First-principles data

[PET-MAD-S 1.6 (machine-learned potential)] BGa4P4Sb (space group R3m): Hill shear modulus = 46.91 GPa, E_Hill = 117.5 GPa, second-order elastic constant C11 = 134.5 GPa, second-order elastic constant C12 = 45.80 GPa, second-order elastic constant C13 = 43.51 GPa, second-order elastic constant C33 = 182.9 GPa
[DFT-PBEsol] monoclinic GeN2OSi (space group Cm, no. 8), +0.5% biaxial strain in the (001) plane: V/N = 13.0 Å3/atom
[rVV10] rhombohedral ordered Ta0.75Nb0.25S2 (space group R-3m, no. 166), on the lattice of Ta3NbSe8: lowest q = 0 optical phonon frequency ν_opt (minus sign if imaginary) = 65.46 cm⁻¹
[mBEEF] orthorhombic AlTi3 (space group Pmmn, no. 59): density of states N(E) averaged over approximately E_F ± 0.2 eV = 0.826 states/eV per atom
[r²SCAN+D3(BJ)] tetragonal AgH4NS4W (space group I-4, no. 82): length of lattice vector a = 7.903 Å, lattice parameter c = 5.835 Å, volumetric mass density = 3.992 g/cm3, mean distance to the closest neighbouring atom = 1.702 Å; vs measured: a = 7.971, c = 5.839 Å (powder diffraction)
[DFT-HSE06] cubic HgK2Te (space group Fm-3m, no. 225): V/N = 36.8 Å3/atom
[DFT-r2SCAN] YNbP2 (space group R-3m): V/N = 19.0 Å3/atom
[DFT-PBEsol] Zr4Ga2CN (space group P-3m1): V/N = 16.2 Å3/atom
[DFT-PBEsol] TiRuPtAl (space group P4mm) (remark: without LO-TO splitting): ω_max(Γ) = 391 cm⁻¹
[evGW@r²SCAN] tetragonal AlLiSe2 (space group I-42d, no. 122): calculated minimum direct energy gap = 4.886 eV; vs measured: AlLiSe2 (Pna21): band gap 3.6 eV (powder, optical band gap)
[GFN1-xTB (tight binding)] rhombohedral ordered Ge0.375Si0.625 (space group R3m, no. 160), +1.6% uniaxial strain along [0001], other dimensions held (remark: without LO-TO splitting): ω_max(Γ) = 432 cm⁻¹
[OFR2] RbCO3 (space group R-3c) (remark: doubtful: the average over energy may be far from the value at the Fermi level itself, and can even change the other way): density of states N(E) averaged over approximately E_F ± 0.2 eV = 1.103 states/eV per atom
[PET-OMAD-S (machine-learned potential)] rhombohedral RbS2Y (space group R-3m, no. 166): lowest q = 0 optical phonon frequency ν_opt (minus sign if imaginary) = 75.61 cm⁻¹, mean phonon thermal conductivity κ_ph at a temperature of 300 K = 4.130 W/m-K, phonon thermal conductivity perpendicular to the c-axis at 300 K = 4.714 W/m-K, κ_ph ∥ c at 300 K = 2.963 W/m-K, κ_l,avg (300 K, no isotope scattering) = 4.167 W/m-K
[r²SCAN+SOC] cubic AuPd6Pt (space group Fm-3m, no. 225): density of states N(E) averaged over approximately E_F ± 0.2 eV = 1.465 states/eV per atom
[DFT-r2SCAN] ZrTiMo (space group I4mm): density of states N(E) averaged over approximately E_F ± 0.2 eV = 1.374 states/eV per atom, Fermi velocity averaged over the Fermi surface = 2.619 10⁵ m/s, unscreened plasma energy averaged over polarisation directions = 4.185 eV, Drude plasma frequency for light polarized in the basal plane = 4.594 eV, Drude plasma energy ħω_p along the c axis = 3.214 eV, directionally averaged resistivity–mean free path product = 8.332 10⁻¹⁶ Ω m²
[DFT-PBEsol] hexagonal PdSiZr (space group P-62m, no. 189): density of states N(E) averaged over approximately E_F ± 0.2 eV = 0.436 states/eV per atom, Hill shear modulus = 82.40 GPa, E_Hill = 213.6 GPa, second-order elastic constant C11 = 263.8 GPa, second-order elastic constant C12 = 120.5 GPa, second-order elastic constant C13 = 137.5 GPa
[DFT-HSE06] tetragonal Bi3GaIn2 (space group I-4m2, no. 119): calculated band gap = 0.00 eV
[DFT-HSE06] rhombohedral ordered Mg0.75Zn0.25Se0.5Te0.5 (space group R3m, no. 160), on the lattice of Cd3ZnSe2Te2: calculated band gap = 2.06 eV
[DFT-r2SCAN] monoclinic Nb4Ni (space group C2/m, no. 12): average Ni-site bond length (14 nearest neighbors) = 2.948 Å
[DFT-r2SCAN] hexagonal BeNaP (space group P63/mmc, no. 194): V/N = 17.0 Å3/atom
[MS1] CaIr2SiGe (space group I4mm): V/N = 17.2 Å3/atom
[WC] rhombohedral AlNaS2 (space group R-3m, no. 166): calculated band gap = 2.51 eV
[DFT-HSE06] cubic Br6Cs2Hf (remark: without LO-TO splitting): ω_max(Γ) = 199 cm⁻¹
[DFT-r2SCAN] cubic CoGeMnZr (space group F-43m, no. 216): volumetric mass density = 8.533 g/cm3, mean distance to the closest neighbouring atom = 2.599 Å, length of lattice vector a = 6.002 Å, average Zr-site bond length (8 nearest neighbors) = 2.599 Å
[DFT-r2SCAN] orthorhombic Ag2GeTe3 (space group Cmc21, no. 36) (remark: doubtful: the gap is so narrow that the bands may be inverted): harmonic average of the effective mass of holes over crystal directions = 0.271 mₑ
[AM05] tetragonal HfO4Sn (space group I-4m2, no. 119): mean clamped-ion dielectric constant = 4.000, long-wavelength refractive index n_∞ averaged over polarisation directions = 2.000, birefringence n_∥ − n_⊥ relative to the optic axis = 0.012
[PET-MAD-S 1.6 (machine-learned potential)] tetragonal GeNi (space group P4/nmm, no. 129): V/N = 13.0 Å3/atom; vs measured: GeNi (Pnma): volume 13.40 Å³/atom (diffraction)
[r²SCAN+D4] hexagonal AgAs2LiSr2 (space group P-6m2, no. 187), on the lattice of LiSr2AgP2: calculated band gap = 0.74 eV
[PET-MAD-S 1.6 (machine-learned potential)] SnGe7C4 (space group P3m1), -0.5% uniaxial strain along [11-20] (remark: without LO-TO splitting): ω_max(Γ) = 707 cm⁻¹
[DFT (LDA)] hexagonal AsN2Nb4P (space group P-6m2, no. 187): V/N = 13.2 Å3/atom
[DFT-PBEsol] rhombohedral Hf2N (space group R-3m, no. 166): V/N = 15.1 Å3/atom
[DFT-HSE06] rhombohedral Lu2O6PdZn (space group R-3, no. 148): volumetric mass density = 8.740 g/cm3, mean distance to the closest neighbouring atom = 2.031 Å, length of lattice vector a = 5.505 Å, lattice parameter c = 13.42 Å, mean Lu–neighbor distance (6 nearest neighbors) = 2.272 Å